DFT results

2H-stannic sulfide (P-3m1, trigonal), +2.4% uniaxial strain along [11-20], other dimensions held / TASK / calculated E_g^dir: 2.636 eV; vs experiment: unstrained SnS2 (P-3m1): smallest direct gap = 2.88 eV (optical measurement)
CaLaPd2Sb2 (P-3m1, trigonal) / PBEsol / mean density of states in a window of roughly ±0.2 eV centred on E_F: 0.530 states/eV per atom / VRH shear modulus G: 27.10 GPa / VRH-averaged elastic modulus E: 71.43 GPa / elastic stiffness coefficient c11: 152.2 GPa / elastic stiffness coefficient c12: 99.10 GPa / elastic stiffness coefficient c13: 47.24 GPa
STeTi (Cm, monoclinic) / MACE-MPA-0 (machine-learned potential) (remark: doubtful: it includes the strain energy of another functional's geometry) / enthalpy of mixing ΔH_mix from the R3m end members TiTe2 and TiS2: -41.04 meV per atom
CuFeSb (P4/nmm, tetragonal) / PET-OMat-S (machine-learned potential) / cell volume per atom: 16.0 A^3/atom
ordered Zn0.5Hg0.5Se (Cm, monoclinic), +1% uniaxial strain along [001] / MACE-MPA-0 (machine-learned potential) / wavenumber of the lowest-lying optical phonon at the Brillouin zone centre (negative if imaginary): 18.97 cm^-1
LaMgY (Cmcm, orthorhombic) / r2SCAN / ρ(300 K): 97.9 μΩ cm
delafossite copper(I) gallium oxide (R-3m, rhombohedral), at 2.5 GPa / HSE06 / calculated E_g: 2.51 eV; vs experiment: CuGaO2 (R-3m) at ambient pressure: band gap = 2.55 eV (powder, optical absorption)
NiPdPt8 (P4/m, tetragonal), +1.6% biaxial strain in the (001) plane / rev-vdW-DF2 / magnetic moment per atom: 0.16 Bohr magnetons per atom
MgN6Sr2Zr3 (C2/m, monoclinic) / PBEsol / K_0: 166 GPa
Li5PS (P4/mmm, tetragonal) / PBEsol / elastic stiffness coefficient c13: 26.03 GPa / elastic stiffness coefficient c33: 72.67 GPa / elastic stiffness coefficient c44: 49.58 GPa / Voigt-Reuss-Hill Poisson ratio ν_VRH: 0.157 / polycrystalline longitudinal sound velocity: 7.534 km/s / v_t (polycrystal): 4.807 km/s
CNb2Si (Pmn2_1, orthorhombic) / r2SCAN / cell volume per atom: 14.4 A^3/atom
I4Na2Pb (Cmmm, orthorhombic), -2.4% biaxial strain in the (001) plane / LDA / cell volume per atom: 34.0 A^3/atom
Hg3S7Zn4 (I-4m2, tetragonal) / PBEsol / harmonic average of the effective mass of holes over crystal directions: 0.205 mₑ / VRH shear modulus G: 24.49 GPa / VRH-averaged elastic modulus E: 65.82 GPa / elastic stiffness coefficient c11: 109.0 GPa / elastic stiffness coefficient c12: 38.94 GPa
Hf2N3V2 (I4/mmm, tetragonal) / HSE06 / mean density of states in a window of roughly ±0.2 eV centred on E_F: 0.394 states/eV per atom
diniobium pentoxide (C2/m, monoclinic) / HISS / calculated E_g^dir: 4.907 eV; vs experiment: Nb2O5 (orthorhombic, Pbam): band gap = 3.5 eV
PRuSe (P2_1/c, monoclinic), at 12 GPa / HSE06 / calculated E_g: 0.98 eV